Relaxed structures from a DFT study of interstitial F in Cu2O (Pn-3m)

They can include metastable forms and reference structures, such as a clean host or a free molecule. Learned potentials proposed many of the starting structures, and made any amorphous part.

A periodic cell (Cu36FO18, charge +1), relaxed in HSE06:
55
Lattice="0 -4.2466 -8.4931 -8.4931 0 4.2466 -4.2466 8.4931 0" pbc="T T T"
F -1.034 -3.194 -7.894
O -3.159 1.031 -7.414
Cu -2.041 -0.017 -6.38
Cu -4.262 2.118 -6.404
Cu -4.434 -1.958 -6.322
Cu -6.652 4.264 -6.344
O -0.892 -1.085 -5.419
O -5.377 3.225 -5.448
O -5.383 -0.805 -5.282
O -9.567 3.214 -5.255
Cu -4.27 4.227 -4.377
Cu -1.976 -2.105 -4.337
Cu -8.53 0.005 -4.262
Cu -6.377 2.165 -4.325
Cu -12.363 4.132 -4.265
Cu -8.42 4.28 -4.252
Cu -6.221 -2.048 -4.225
Cu -4.237 0.101 -4.167
Cu -10.628 2.148 -4.212
Cu -2.085 2.02 -4.131
O -7.385 1.053 -3.261
O -7.293 5.355 -3.253
O -7.055 -3.292 -3.177
O -3.143 1.02 -3.01
Cu -4.129 -2.116 -2.177
Cu -6.34 -0.025 -2.187
Cu -6.306 4.261 -2.154
Cu -4.149 6.317 -2.202
Cu -8.147 -2.134 -2.118
Cu -1.995 -0.073 -2.066
Cu -8.406 2.037 -2.103
Cu -10.366 4.118 -2.057
Cu -4.23 2.107 -2.008
O -5.265 -1.105 -1.145
O -5.339 3.18 -1.018
O -5.076 7.397 -1.047
O -9.449 3.001 -0.943
Cu -10.566 6.318 -0.089
Cu -6.282 6.404 -0.054
Cu -8.442 -0.01 -0.001
Cu -4.38 0.013 -0.009
Cu -2.434 2.24 0.005
Cu -8.458 4.22 0.008
Cu -4.215 4.201 0.015
Cu -6.439 2.137 0.054
O -11.657 5.247 0.931
O -7.477 5.441 0.962
O -3.498 1.168 1.097
O -7.482 1.076 1.157
Cu -10.653 4.242 2.077
Cu -6.461 4.412 2.09
Cu -8.536 6.453 2.083
Cu -6.41 0.028 2.213
Cu -8.563 2.169 2.18
O -9.691 3.203 3.237
